Simulation summary

ordered CdSe$_{0.5}$Te$_{0.5}$ in P3m1 by DFT-LDA → formation enthalpy -0.43 eV atom⁻¹
Ga$_4$Te$_2$SeS, two-dimensional (2D) nanosheet, +2% uniaxial strain along a shortest lattice vector by DFT (PBE) → calculated minimum direct band gap 1.560 eV
TiHf$_2$N$_3$ in P2/m by DFT-LDA → electronic DOS in a window of about ±0.4 eV centered on the Fermi energy 0.364 states/eV per atom
TiZrSn$_2$S$_8$, two-dimensional (2D) nanosheet by DFT (PBE) → electron affinity χ 6.31 eV
C in Fd-3m by DFT (PBE) → isotropic shear modulus μ (Hill approximation) 517.0 GPa, Young's modulus (Voigt–Reuss–Hill average) 1110 GPa, c$_{11}$ 1051 GPa, c$_{12}$ 126.2 GPa, c$_{44}$ 557.2 GPa; vs lab value: shear modulus = 534.3 GPa (diamond, Brillouin scattering), Young's modulus = 1141 GPa (diamond, natural diamond), C11 = 1076 GPa (diamond, 300 K), C12 = 125.2 GPa (diamond), C44 = 577.4 GPa (cubic, 298 K)
Zn$_2$HgS$_3$ in P6$_3$mc by PBE+D3 → formation enthalpy -0.78 eV atom⁻¹
CsCl-type InPd, +1% biaxial strain in the (001) plane by DFT (PBE) → calculated density 10.12 g cm⁻³, mean nearest-neighbour (NN) spacing 2.868 angstrom, shortest In–neighbor distance in the first coordination shell 2.868 angstrom, longest In bond length in the first coordination shell 2.868 angstrom, lattice strain perpendicular to the (001) planes -1.437 %
GaIn$_5$N$_6$ in P3m1 by HSE06 hybrid DFT → calculated minimum direct band gap 0.861 eV
In$_3$SbBi$_2$ in Pmm2, +2% biaxial strain in the (001) plane by DFT (PBEsol) → calculated VBM–CBM gap 0.00 eV
GaS, sheet by PBE+D3(BJ) → lowest optical-branch frequency at the BZ center (negative for an imaginary mode) 70.89 cm⁻¹
BaB$_6$ (barium boride) in Pm-3m by LAK → lowest optical-branch frequency at the BZ center (negative for an imaginary mode) 189.1 cm⁻¹
Bi$_5$SbSeTe$_8$, two-dimensional (2D) nanosheet, +1.5% uniaxial strain along a shortest lattice vector, other dimensions held by PBE0@PBE → calculated minimum direct band gap 2.010 eV
NbTaLi$_2$O$_6$ in R3, R3 order with 50% unlike pairs by MACE-MPA-0 (machine-learned potential) → ΔE relative to the R3 ordered structure (70% unlike pairs) 107.3 meV/atom
VTaBe$_2$P$_2$ in P-6m2 by DFT (PBEsol) → calculated density 7.499 g cm⁻³, mean nearest-neighbour (NN) spacing 2.229 angstrom, cell length a 3.549 angstrom, length of lattice vector c 6.331 angstrom, average P-site bond length (3 nearest neighbors) 2.049 angstrom
LaFeO$_3$ (lanthanum orthoferrite) in Pm-3m, on the lattice of SrFeO3 by DFT (PBEsol) → electronic DOS in a window of about ±0.2 eV centered on the Fermi energy 0.484 states/eV per atom, spin polarization near the Fermi level -64.69 %, maximum local spin moment 2.363 μB; vs lab value: unstrained LaFeO3 (Pnma): ordered moment = 4.6 μB (for Fe)
PdNi in R-3m, +1% biaxial strain in the (0001) plane by DFT-LDA → net spin moment 0.51 Bohr magnetons per atom
gray selenium (Se), +3% uniaxial strain along [11-20] by DFT-LDA → calculated minimum direct band gap 0.496 eV; vs lab value: unstrained Se (P3221): smallest direct gap = 1.95 eV (at an unstated temperature)
AlPt$_3$ in Pm-3m, +0.8% biaxial strain in the (001) plane by MEAM (force field) → mean atomic volume 14.6 Å³/atom
LuYAl2O6 in Imm2, on the lattice of LaYAl2O6 by HSE06 hybrid DFT → calculated minimum direct band gap 5.990 eV
Be4HfTi3Si4 in P2/m by DFT (PBEsol) → mean atomic volume 12.8 Å³/atom
Mg2TiGeO6 in R3, -0.5% biaxial strain in the (0001) plane by DFT (PBE) → cell length a 5.037 angstrom, length of lattice vector c 13.96 angstrom, calculated density 4.304 g cm⁻³, mean nearest-neighbour (NN) spacing 1.913 angstrom, shortest Mg–neighbor distance in the first coordination shell 2.045 angstrom, longest Mg bond length in the first coordination shell 2.191 angstrom
CoPt2Ni in Pmmm, -3% biaxial strain in the (001) plane by DFT-LDA → electronic DOS in a window of about ±0.2 eV centered on the Fermi energy 1.361 states/eV per atom, average v$_F$ 2.904 10⁵ m/s, spin polarization near the Fermi level -24.55 %, maximum local spin moment 1.680 μB
ReMoSe$_4$, two-dimensional (2D) nanosheet, +1.5% uniaxial strain along a shortest lattice vector by DFT (PBE) → cell length a 3.294 angstrom, unit-cell parameter b 5.763 angstrom, mean nearest-neighbour (NN) spacing 2.523 angstrom, thickness excluding van der Waals radii 3.546 angstrom, shortest Mo–neighbor distance in the first coordination shell 2.547 angstrom, longest Mo bond length in the first coordination shell 2.600 angstrom
ZnS (zinc(II) sulfide) in P3m1, -1.2% biaxial strain in the (0001) plane by DFT (PBE) → mean atomic volume 19.8 Å³/atom; vs lab value: unstrained ZnS (16-layer polytype, P63mc): volume = 19.78 Å³/atom (diffraction)
AuPt in Pm by PET-OMAD-S (machine-learned potential) → mean atomic volume 15.9 Å³/atom
tetragonal tin monophosphide by PET-OMAD-S (machine-learned potential) → formation enthalpy -0.07 eV atom⁻¹
Ti$_2$RuBa$_3$O$_9$ in P4/mmm by LAK (remark: doubtful: it includes the strain energy of another functional's geometry) → formation enthalpy -3.03 eV atom⁻¹
Mn2SbPb in P-6m2, +1% biaxial strain in the (0001) plane by PET-OMat-S (machine-learned potential) → mean atomic volume 21.9 Å³/atom
PbSn4S5 in I4/mmm by PET-OMat-S (machine-learned potential) → mean atomic volume 25.4 Å³/atom
SnZrPb$_2$Se$_6$ in Cm, +2.25% shear strain between [100] and [010] by LAK → electron band mass 0.67 m_0
MnCoFe$_2$ in R3m by DFT (PBE) (remark: doubtful) → net spin moment 0.92 Bohr magnetons per atom
SnHfMg$_4$O$_8$ in P2/m by DFT (PBEsol) → formation enthalpy -2.73 eV atom⁻¹